Calculated properties

r²SCAN predicts that Cd3 Hg1 S2 Se2 (P3m1, no. 156) (remark: without LO-TO splitting) has a highest phonon wavenumber at q = 0 (without LO–TO splitting) of 285 cm-1.
rigid-ion Morse (force field) gives wurtzite ZnO (P63mc) (remark: without LO-TO splitting) a highest phonon wavenumber at q = 0 (without LO–TO splitting) of 658 cm-1. In the lab, it shows a highest zone-centre phonon of 552 cm⁻¹ (the silent B1 mode, at 10 K, by inelastic neutron scattering, on a single crystal).
PET-OMat-S (machine-learned potential) gives Mn2 Se1 Te1 (P-6m2, no. 187) (remark: without LO-TO splitting) a highest phonon wavenumber at q = 0 (without LO–TO splitting) of 161 cm-1.
optB88-vdW gives Ge1 S2 Zn1 (P4mm, no. 99) (remark: without LO-TO splitting) a highest phonon wavenumber at q = 0 (without LO–TO splitting) of 299 cm-1.
GGA-PBEsol predicts that rock-salt zirconium(III) nitride (Fm-3m, no. 225) (+3% uniaxial deformation along [111], cell otherwise fixed) (remark: without LO-TO splitting) has a highest phonon wavenumber at q = 0 (without LO–TO splitting) of 473 cm-1.
PET-OMat-S (machine-learned potential) predicts that C4 K4 Pd1 Pt1 (P-3m1, no. 164) (remark: without LO-TO splitting) has a highest phonon wavenumber at q = 0 (without LO–TO splitting) of 1814 cm-1.
GGA-PBEsol predicts that Ag4 B1 Cl1 N2 (P4/mmm, no. 123) (remark: without LO-TO splitting) has a highest phonon wavenumber at q = 0 (without LO–TO splitting) of 1453 cm-1.
LDA predicts that Al2 N1 P1 (R3m, no. 160) (remark: without LO-TO splitting) has a highest phonon wavenumber at q = 0 (without LO–TO splitting) of 655 cm-1.
PET-MAD-S 1.6 (machine-learned potential) predicts that In1 N2 Sc1 (P4/mmm, no. 123) (ε_[110] = +0.5%, uniaxial) (remark: without LO-TO splitting) has a highest phonon wavenumber at q = 0 (without LO–TO splitting) of 521 cm-1.
vdW-DF-C09 predicts that manganese dibromide (MnBr2) (P42/mnm, no. 136) (remark: not the ground state; without LO-TO splitting) has a highest phonon wavenumber at q = 0 (without LO–TO splitting) of 203 cm-1.
GGA-PBEsol gives manganese diboride (MnB2) (P6/mmm, no. 191) (remark: not the ground state; without LO-TO splitting) a highest phonon wavenumber at q = 0 (without LO–TO splitting) of 898 cm-1.
rVV10 predicts that Pd1 S1 Se1 (Pca21, no. 29) (remark: without LO-TO splitting) has a highest phonon wavenumber at q = 0 (without LO–TO splitting) of 347 cm-1.
MACE-MPA-0 (machine-learned potential) gives CuGaC2O6 (R-3) (remark: without LO-TO splitting) a highest phonon wavenumber at q = 0 (without LO–TO splitting) of 1330 cm-1.
r²SCAN predicts that antifluorite dilithium telluride (remark: without LO-TO splitting) has a highest phonon wavenumber at q = 0 (without LO–TO splitting) of 302 cm-1.
PBE+D3(BJ) predicts that MoSeTe (R3m) (-2.4% biaxial strain in the (0001) plane) (remark: without LO-TO splitting) has a highest phonon wavenumber at q = 0 (without LO–TO splitting) of 325 cm-1.
SevenNet-l3i5 (machine-learned potential) predicts that C1 Hf1 N2 Ti2 (P3m1, no. 156) (remark: without LO-TO splitting) has a highest phonon wavenumber at q = 0 (without LO–TO splitting) of 572 cm-1.
EAM (force field) gives B11 TiAg (P4/nmm, no. 129) (ε_[100] = +1.5%, uniaxial) (remark: without LO-TO splitting) a highest phonon wavenumber at q = 0 (without LO–TO splitting) of 258 cm-1.
GFN1-xTB (tight binding) gives Mo1 S6 Se2 W3 (Imm2, no. 44) (remark: without LO-TO splitting) a highest phonon wavenumber at q = 0 (without LO–TO splitting) of 429 cm-1.
MACE-MPA-0 (machine-learned potential) predicts that a sheet of lead monoselenide (PbSe) (biaxially strained in plane by -1%) (remark: without LO-TO splitting) has a highest phonon wavenumber at q = 0 (without LO–TO splitting) of 153 cm-1.
GGA-PBEsol gives TiMoAlC (P-3m1) (at 2 GPa) (remark: without LO-TO splitting) a highest phonon wavenumber at q = 0 (without LO–TO splitting) of 673 cm-1.
GGA-PBEsol gives Mg2OsH6 (Fm-3m) (+2% biaxial strain in the (111) plane, other dimensions held) (remark: without LO-TO splitting) a highest phonon wavenumber at q = 0 (without LO–TO splitting) of 2073 cm-1.
GGA-PBE predicts that Cd1 Hg1 S2 (P3m1, no. 156) ((0001) biaxial strain, ε = +1.5%) (remark: without LO-TO splitting) has a highest phonon wavenumber at q = 0 (without LO–TO splitting) of 269 cm-1.
CHGNet 0.3.0 (machine-learned potential) predicts that a sheet of Ga1 Na1 S1 Se1 (constrained to the InGaSSe lattice) (remark: without LO-TO splitting) has a highest phonon wavenumber at q = 0 (without LO–TO splitting) of 219 cm-1.
MACE-MPA-0 (machine-learned potential) gives Pb1 Se1 Te1 Zn1 (R3m, no. 160) (remark: without LO-TO splitting) a highest phonon wavenumber at q = 0 (without LO–TO splitting) of 180 cm-1.